When Cs2FCl (R-3m, No. 166) ((0001) biaxial strain, ε = -1.2%) is calculated with PBE+D3, the computed VBM–CBM gap is 4.82 eV.
In the lab, K0.5Bi0.5TiO3 (alloy, P4mm) at ambient pressure shows an optical gap of 3.01 eV (ceramic, direct, (αhν)^2 plot, UV-visible Tauc plot). When KBiTi2O6 (P4/mmm, No. 123) (under 10 GPa pressure) is calculated with WC, the computed VBM–CBM gap is 1.92 eV.
We ran rev-vdW-DF2 on PbSnSSe (Amm2, No. 38) (under uniaxial strain of +0.8% in the [100] direction) and found that its computed VBM–CBM gap is 0.69 eV.
We ran HSE06@PBE on ordered ZnS0.5Se0.5 (P3m1, No. 156) ((0001) biaxial strain, ε = +2.4%) and found that its computed VBM–CBM gap is 2.52 eV.
When ordered Zr0.5Ti0.5Si2 (Pmmn, No. 59) ((010) biaxial strain, ε = +2%) is calculated with PBE, the computed VBM–CBM gap is 0.00 eV.
We ran HSE06 on ordered Sc0.8Al0.1In0.1N (R-3m, No. 166) (under 3 GPa pressure) and found that its computed VBM–CBM gap is 1.15 eV.
As measured, unstrained Te (P3121) has a band gap of 0.34 eV (crystalline Te). When Te-I (uniaxially strained by +2% along [1-100], zero transverse strain) is calculated with PBE+D3(BJ) (remark: doubtful: the gap is so narrow that the bands may be crossed or inverted), the computed VBM–CBM gap is 0.03 eV.
We ran HSE06@PBE on AlGa2Sb3 (P3m1, No. 156) and found that its computed VBM–CBM gap is 0.83 eV.
When ordered InSe0.5S0.5 (P-3m1, No. 164) is calculated with HSE06@PBE, the computed VBM–CBM gap is 1.23 eV.
When a two-dimensional structure of ZrSnS4 is calculated with PBE, the computed VBM–CBM gap is 0.20 eV.
We ran PBE0@PBE on cubic perovskite YAlO3 and found that its computed VBM–CBM gap is 5.38 eV.
We ran HSE06@PBE on Rb2AgInCl6 double perovskite ((001) biaxial strain, ε = -0.5%) and found that its computed VBM–CBM gap is 2.31 eV.
When PtPdSe4 (P21/c, No. 14) ((001) biaxial strain, ε = +0.5%) is calculated with rev-vdW-DF2 (remark: doubtful: the gap is so narrow that the bands may be crossed or inverted), the computed VBM–CBM gap is 0.03 eV.
We ran PBE0@PBE on ordered Sn0.125Ge0.125Si0.75 (P-42m, No. 111) (under 1.5 GPa pressure) and found that its computed VBM–CBM gap is 1.23 eV.
When NbSeTe (P63mc, No. 186) is calculated with r2SCAN, the computed VBM–CBM gap is 0.00 eV.
When Tl2SeBr6 (Fm-3m, No. 225) (cell parameters taken from K2SeBr6) is calculated with HSE06@PBE, the computed VBM–CBM gap is 2.43 eV.
We ran PBEsol on ordered Mg0.5Zn0.5S0.75Se0.25 (P3m1, No. 156) ((10-10) biaxial strain, ε = +1.6%) and found that its computed VBM–CBM gap is 1.74 eV.
We ran HSEsol on Ag3CuI4 (R-3m, No. 166) and found that its computed VBM–CBM gap is 1.50 eV.
When TiMo (C2/m, No. 12) is calculated with WC, the computed VBM–CBM gap is 0.00 eV.
We ran HSE06 on CsLaCl4 (R-3m, No. 166) (under 3 GPa pressure) and found that its computed VBM–CBM gap is 6.03 eV.
We ran HSE06 on AlIn3N4 (Cm) and found that its computed VBM–CBM gap is 1.55 eV.
When ordered WS1.2Se0.8 (Cm, No. 8) (-2.4% biaxial (001) strain at constant perpendicular cell length) is calculated with mBJ, the computed VBM–CBM gap is 1.15 eV.
When ZnO (F-43m) is measured, the band gap is 3.27 eV (zinc blende). We ran PBEsol+D3 on ZnO (F-43m) and found that its computed VBM–CBM gap is 0.84 eV.
When ordered MoSe0.25Te1.75 (Pm, No. 6) ((001) biaxial strain, ε = -2.4%) is calculated with SCAN, the computed VBM–CBM gap is 0.72 eV.
We ran optB86b-vdW on a two-dimensional structure of Bi3SbTe6 and found that its computed VBM–CBM gap is 0.81 eV.
We ran optB88-vdW on Nb3W3C2N4 (Cm, No. 8) ((001) biaxial strain, ε = +2.25%) and found that its computed VBM–CBM gap is 0.00 eV.
When LiGaSn2As4 (I-4, No. 82) (under 3 GPa pressure) is calculated with PBE0@PBE, the computed VBM–CBM gap is 1.59 eV.
We ran PBE on LuInGa2O6 (P-3m1, No. 164) and found that its computed VBM–CBM gap is 1.80 eV.
We ran HSE06@PBE on Cs2SnI6 (Fm-3m, No. 225) ((110) biaxial strain, ε = +0.5%) and found that its computed VBM–CBM gap is 0.97 eV.
Experimentally, Mg0.25Zn0.75S (alloy, P63mc) has a band gap of 3.95 eV (film, 300 K, optical transmission). When ordered Mg0.25Zn0.75S (P3m1, No. 156) ((0001) biaxial strain, ε = +1.5%) is calculated with LDA, the computed VBM–CBM gap is 2.03 eV.
We ran MS2 on NbW2MoSe8 (Pmm2, No. 25) (uniaxially strained by -3.6% along [001], zero transverse strain) and found that its computed VBM–CBM gap is 0.00 eV.
We ran r2SCAN on damiaoite (PtIn2) (+2% biaxial (001) strain at constant perpendicular cell length) and found that its computed VBM–CBM gap is 0.00 eV.